1. TlBrO3 (R3m, no. 160): r2SCANh atomic volume 17.8 Å³ per atom
2. MnNi6GeTe (Amm2, no. 38): r2SCAN+rVV10 max. atomic moment 3.56 μ_B, saturation magnetisation μ_0M_s 0.01 T, magnitude of the spin polarization at the Fermi level 29 %, E(lowest non-FM order) − E(FM) -107 meV per magnetic atom
3. SrCaGe (Pnma, no. 62): HSE06 calculated minimum direct band gap 0.67 eV
4. Fe2ClF5 (I41md): r2SCAN+U ΔH_f -2.33 eV/atom
5. ordered Rb0.7K0.3Cl (Cm, no. 8): r2SCAN+rVV10 magnetization M 0.00 μB per atom
6. Mg2CrRuO6 (R3, no. 146): r2SCAN+U density ρ 4.82 g/cm^3, E_hull (compound itself excluded from the hull) 12 meV per atom
7. BaCdOS (P6_3mc, no. 186): r2SCAN+rVV10 O p character of the valence band edge 59 %
8. Cs2KCd3P3 (P-62m, no. 189): r2SCANh ΔH_f -0.45 eV/atom
9. Mg4N2Se (R-3m, no. 166): r2SCANh calculated E_gap 1.65 eV
10. Rb2MnSe2 (Ibam, no. 72): PBE atomic volume 33.4 Å³ per atom [experiment: volume = 33.13 Å³/atom (diffraction)]
11. Sc2GeF8 (C2/m): r2SCAN+rVV10 magnetization M 0.00 μB per atom
12. Ca2Pd3Zn14 (R-3m, no. 166): r2SCAN atomic volume 16.0 Å³ per atom
13. MoFeP (P-62m, no. 189): r2SCAN atomic volume 12.2 Å³ per atom
14. CsLi2CuS2 (I4/mmm, no. 139): r2SCAN+rVV10 atomic volume 22.2 Å³ per atom
15. NiMnFeO4 (Imma): r2SCAN+rVV10 atomic volume 10.1 Å³ per atom
16. CrVF6 (R-3, no. 148): HSE06 calculated minimum direct band gap 3.72 eV